Simulation summary

DFT (PBEsol) gives stannite-type CZGSe (using the Cu₂ZnSnSe₄ cell parameters) a calculated band gap of 0.00 eV. When unstrained Cu2ZnGeSe4 (I-4) is measured, the band gap is 1.38 eV (powder, diffuse reflectance). rVV10 gives SrBi2S4 (R-3m) a lowest optical phonon at the zone centre (negative if imaginary) of 29.44 cm⁻¹. PET-MAD-S 1.6 (machine-learned potential) gives Ac₂NTeI (C2/m) a shear modulus (Hill average) of 17.15 GPa, a Young's modulus (Hill average) of 43.05 GPa, a highest zone-centre vibration of the computed cell of 428.8 cm⁻¹, a Poisson's ratio (Hill average) of 0.255, a longitudinal speed of sound in a polycrystal of 2.734 km/s and a transverse speed of sound in a polycrystal of 1.567 km/s. r2SCAN meta-GGA gives ScRhNi2 (P4/mmm) (on the lattice of ScRhPt2) a net moment of 0.31 μB/atom.